Calculated properties

| Formula | Space group | Method | Result | expt. |
|---|---|---|---|---|
| α-SrSiO3(100) | C2/c, monoclinic | r2SCAN | surface energy σ 0.88 J/m² | - |
| alpha-SnO | - | HSE06 | computed bandgap energy 0.27 eV | band gap 0.7 eV |